GGA-PBE gives VMo2N3 (P63/mmc, #194) a volume per atom of 9.7 Å^3/atom.

SCAN gives Ta2NbW2C5 (R-3m) (remark: doubtful) a density of electronic states g(E) within roughly 0.2 eV on either side of the Fermi level of 0.307 states/eV per atom.

AM05 predicts that cotunnite-type SrCl2 has a theoretical E_gap of 5.59 eV. Experiment gives SrCl2 (Fm-3m) a band gap of 7.5 eV (Cl K and L2).

rev-vdW-DF2 gives Pb4C3Ge (P3m1, #156) a formation energy per atom of 1.27 eV/atom.

HSE06@PBE gives spinel Hf3N4 a theoretical E_gap of 2.07 eV. Experiment gives Hf3N4 (cubic Th3P4 type, I-43d) a band gap of 1.8 eV (nearly direct; spectroscopy combined with theory, soft X-ray spectroscopy).

HSE06 hybrid DFT gives In3ScO6 (R3, #146) a theoretical Eg^dir of 3.805 eV.

MACE-MPA-0 (machine-learned potential) gives SrLa2SnO6 (R32, #155) a lowest zone-centre optic mode frequency (negative when imaginary) of -117.9 cm⁻¹.

PET-OMat-S (machine-learned potential) gives MnS (P63/mmc, #194) (-0.8% uniaxial strain along [11-20]) a volume per atom of 15.0 Å^3/atom. In experiments on unstrained MnS (F-43m), the volume is 21.95 Å³/atom (diffraction).

GGA-PBE predicts that Hf3N2 (R3m) (+1.5% biaxial strain in the (0001) plane) has a cell length a of 3.237 angstrom, a length of lattice vector c of 23.57 angstrom, a density ρ of 13.13 g/cm^3, a ⟨dNN⟩ of 2.258 angstrom, a smallest first-neighbour distance of hafnium of 2.238 angstrom and a largest Hf–ligand distance in the first coordination shell of 2.337 angstrom.

DFT-LDA gives TiSnS4 (P-3m1, #164) a lowest zone-centre optic mode frequency (negative when imaginary) of 35.66 cm⁻¹.

PET-OMAD-S (machine-learned potential) predicts that Y2BiO2 (I4/mmm, #139) (+1.5% biaxial strain in the (001) plane, other dimensions held) (remark: without LO-TO splitting) has a highest Γ-point phonon frequency of 506 cm⁻¹.

r2SCAN meta-GGA predicts that Ta2NbC3 (P-6m2, #187) (-1% uniaxial strain along [0001]) has a theoretical E_gap of 0.00 eV.

GGA-PBEsol predicts that RuCu4Al10 (R-3m) (+2.4% biaxial strain in the (0001) plane) has a volume per atom of 16.4 Å^3/atom.

rigid-ion Morse (force field) gives TiSiO4 (P2/c, #13) (at 8 GPa) a volume per atom of 9.9 Å^3/atom.

PET-OMAD-S (machine-learned potential) gives AuGa (Pnma, #62) a volume per atom of 17.3 Å^3/atom. As measured, it has a volume of 17.14 Å³/atom (diffraction).

GGA-PBEsol gives Cu4SnSiO8 (C2/m) a volume per atom of 10.5 Å^3/atom.

PBE+D3 gives Ba2CaAs2 (Cmc21, #36) (+1.2% biaxial strain in the (001) plane) a CBM effective mass of 0.36 mₑ.

GGA-PBEsol gives Mg2AgCd (Fm-3m, #225) a density of electronic states g(E) within roughly 0.2 eV on either side of the Fermi level of 0.271 states/eV per atom and an average band velocity magnitude at EF of 12.91 10⁵ m/s.

GGA-PBEsol predicts that AgSbS2 (R3m, #160) (remark: doubtful) has a static dielectric constant ε0 of 45.8.

r2SCAN meta-GGA predicts that AuCuSn8 (C222, #21) (+3% shear strain between [100] and [001]) (remark: doubtful) has a density of electronic states g(E) within roughly 0.2 eV on either side of the Fermi level of 0.413 states/eV per atom.

B3LYP+D3(BJ) gives NaNbO2S (P4/mmm) (at 15 GPa) a theoretical E_gap of 2.14 eV.

GGA-PBE gives ordered Ti0.5Zr0.5N (P-6m2, #187) (+3% biaxial strain in the (10-10) plane) a volume per atom of 11.4 Å^3/atom.

GGA-PBE gives AuYO2 (P3m1, #156) (on the lattice of AuBiO2) a density of electronic states g(E) within roughly 0.2 eV on either side of the Fermi level of 0.314 states/eV per atom and an average band velocity magnitude at EF of 2.032 10⁵ m/s.

GGA-PBE predicts that VB (Fm-3m, #225) has a volume per atom of 9.8 Å^3/atom. Measurements on VB (Cmcm) find a volume of 9.43 Å³/atom (diffraction).